Calculations on CsBr (space group P63/mmc) with PBEsol yield a cell volume per atom of 57.7 Å³ per atom. Calculations on Li3As (space group P63/mmc) with PBE yield a formation energy of -0.73 eV/atom. Experimentally, it has a formation enthalpy of -340 kJ/mol. Calculations on SrPbHfTiO6 (space group Pmmm) (+1.5% biaxial strain in the (001) plane) with LDA yield a me* of 0.67 m₀. With PBE+U, we obtain for BaMn2Ge2O8 (space group P-1) a formation energy of -2.26 eV/atom. Calculations on FeZn13 (space group C2/m) (+3% shear strain between [100] and [010]) with PBEsol yield a near-Fermi-level density of states (DOS, window half-width ≈ 0.4 eV) of 0.297 states/eV per atom, a strain energy of 2.591 meV/atom and a tangential stress of 1.988 GPa. Calculations on HfCrN2 (space group P3m1) with r²SCAN yield a magnetization M of 0.68 μB per atom. Calculations on InGaAl2O6 (space group R3) (+3% uniaxial strain along [11-20]) with optB88-vdW (remark: doubtful) yield a harmonic mean of the directional hole effective masses of 1.694 m₀. Calculations on Fe2OSeI2 (space group P4mm) with PBE yield a cell parameter a of 3.858 Å, a unit cell dimension c of 9.099 Å, a crystal density of 5.645 g/cm^3 and an avg. NN distance rNN of 2.445 Å. With PBE, we obtain for ordered Sn0.5Ge0.5P (space group I-42d) a cell volume per atom of 23.9 Å³ per atom. With HSE06@PBE, we obtain for CaMgCd2Cl8 (space group P2/m) a calculated min. direct gap of 5.133 eV. Calculations on Y3In2Ga3 (space group P-6m2) with PET-OMat-S (machine-learned potential) yield a softest optical mode frequency at q = 0 (negative if unstable) of -36.89 1/cm. With r2SCAN+D3(BJ), we obtain for B3P2As (space group I-4m2) (-0.5% uniaxial strain along [100]) a me* of 0.32 m₀. Calculations on HfSn3O8 (space group Pmmm) with GLLB-SC yield a harmonic mean of the directional hole effective masses of 1.721 m₀. Calculations on CaTaO3 (space group Pm-3m) with MACE-MPA-0 (machine-learned potential) yield a softest optical mode frequency at q = 0 (negative if unstable) of -125.2 1/cm. With SevenNet-l3i5+D3(BJ) (machine-learned potential), we obtain for trigonal Te (space group P3121) (+1.5% biaxial strain in the (0001) plane, other dimensions held) a softest optical mode frequency at q = 0 (negative if unstable) of 60.97 1/cm. Calculations on YScGa4N6 (space group Cm) (+1.6% biaxial strain in the (100) plane) with r²SCAN yield a cell parameter a of 5.729 Å, a unit-cell parameter b of 10.28 Å, a unit cell dimension c of 5.306 Å, a crystal density of 5.282 g/cm^3, an avg. NN distance rNN of 1.996 Å and a shortest bond length from Sc to its first coordination sphere of 2.127 Å. Calculations on InAlSb2 (space group R3m) (at 1.5 GPa) with HSE06@PBE yield a calculated bandgap of 1.01 eV. With HSE06, we obtain for MnSnTe3 (space group R3) a calculated bandgap of 0.00 eV. Calculations on 2H-InAs with GFN1-xTB (tight binding) yield a bulk modulus of 53 GPa. Measurements on InAs (zincblende, F-43m) find a bulk modulus of 60 GPa. Calculations on Nb5C6 (space group P63/mcm) with PET-OMat-S (machine-learned potential) yield a bulk modulus of 235 GPa. Calculations on IrAs3 (space group Im-3) with r²SCAN yield a polycrystalline Poisson's ratio ν (Hill average) of 0.223, a longitudinal sound speed in the polycrystalline material of 5.519 km s⁻¹, a polycrystalline shear wave velocity of 3.294 km s⁻¹ and a Debye temperature (elastic) of 404.7 K. Calculations on beta-SnSe with LDA (remark: without LO-TO splitting) yield a highest-frequency Γ mode without LO–TO splitting of 168 1/cm. Calculations on beta-H2NiO2 (+1.5% biaxial strain in the (0001) plane) with HSE06 yield a calculated bandgap of 4.62 eV. In the lab, unstrained H2NiO2 (P-3m1) shows a band gap of 3.5 eV (powder, UV-Vis diffuse reflectance edge). Calculations on Ca2PbMnO6 (space group I4/m) with PBE yield a magnetization M of 0.30 μB per atom.